How well do first-principles methods describe Au10In3 (P63/m)?

### Volume
| source | value | notes |
|---|---|---|
| r²SCAN | 18.27 Å³/atom | calculated |
| measured | 17.71 Å³/atom | diffraction |